Crystal; Space group; Theory; Volume [Å³ per atom]; experimental value
YZrGe; #139; r2SCAN; 23.0; -
Rb2LiSb; #63; r2SCAN+rVV10; 38.6; -
LaB3O6; #146; r2SCAN; 8.7; LaB3O6 (C2/c): volume 10.53 Å³/atom (diffraction)
BaZnOS; #63; r2SCANh; 19.5; volume 19.47 Å³/atom (240 K, diffraction)
Rb3LaBr6; #167; PBE; 44.6; -
MnO(OH); #12; r2SCAN; 9.1; MnO(OH) (Pnma): volume 8.72 Å³/atom (diffraction)
Ca4AgZn4; #139; r2SCAN; 24.9; -
BaHgPb; #186; r2SCAN; 34.2; -